Simulation summary

Crystal	Symmetry	System	Functional	Computed smallest direct gap [eV]	lab value
InSbTe3	R3m	nanosheet, layer count 1	LDA	1.022	-
HgCd2S2Te(11-20) slab	P3m1	slab thickness = 6.4 Å	HSEsol	2.057	-
AgYF4	R-3m	-	HSE06	4.458	-
wurtzite zinc telluride(10-10) slab	P63mc	slab thickness = 11.1 Å	HSE06@PBE	2.557	ZnTe (P63mc): band gap 2.3 eV (nanostructure, micro-photoluminescence of single nanowires at room temperature)
WMoTe4	Cm	sheet, 2 layers	LDA	0.941	-
HZO (HfZrO4)	I41/a	-	r2SCAN	4.853	-
ZnSiCS	-	(11-20)-oriented film, about 8 Å thick, orientation given in the ordered crystal's axes, with tellurium in place of the outermost sulfur	HSE06@PBE	1.470	-
AlInS3	R3c	-	HSE06+D3(BJ)	2.515	-
rhombohedral Bi2Se3	R-3m	sheet, 1 layer	LDA	1.211	Bi2Se3 (tetradymite-type layered, R-3m): optical gap 0.52 eV (few layers, film, 6 layers, optical absorption)
SnSi5(11-20) slab	P3m1	H-terminated 6.0 Å slab	HSE06@PBE	2.105	-
wurtzite aluminum phosphide(10-10) slab	-	slab thickness = 6.7 Å	PBE0@PBE	3.590	bulk AlP (F-43m): smallest direct gap 3.62 eV
wurtzite boron phosphide(11-20) slab	-	slab thickness = 7.9 Å	RPBE	1.671	BP (F-43m): smallest direct gap 4.25 eV (film, photo- and electroreflectance)
KF	Fm-3m	(001) surface, 10.8 Å film	TPSS	5.346	bulk KF (rock-salt, Fm-3m): band gap 11.0 eV (approximate)
barium chloride (BaCl2)	-	(001)-oriented film, roughly 9 angstroms thick	r²SCAN+D4	6.034	-
Cd3ZnSe4	P3m1	(11-20) surface, 8.4 Å film	HSE06@PBE	2.504	-
fluorite-type strontium chloride(111) slab	-	slab thickness = 12.0 Å	HSE06@PBE	6.889	bulk SrCl2 (Fm-3m): band gap 7.5 eV (Cl K and L2)
GaTe	R3m	sheet, 2 layers	PBE+D3(BJ)	1.285	GaTe (P63/mmc): smallest direct gap 1.45 eV (film, optical transmission)
BeHgCdTe3(11-20) slab	P3m1	slab thickness = 8.9 Å	LDA	1.163	-
rock-salt PbS	Fm-3m	-	HSE06	0.612	smallest direct gap 0.41 eV (rocksalt, 300 K)
Al2O3	R3m	(11-20) surface, 7.6 Å film	HSE06@PBE	4.984	bulk Al2O3 (α (sapphire), R-3c): band gap 8.8 eV
Si2GeSn(11-20) slab	P3m1	H-terminated 8.2 Å slab	HSE06	2.418	-
Bi5SbTe9	Cm	nanosheet, layer count 1	r²SCAN+D3(BJ)	1.353	-
RbBSe3(001) slab	P21/c	slab thickness = 8.9 Å	HSE06@PBE	2.715	-
CuPt-ordered In2PAs(11-20) slab	-	slab thickness = 8.4 Å	rSCAN	1.343	-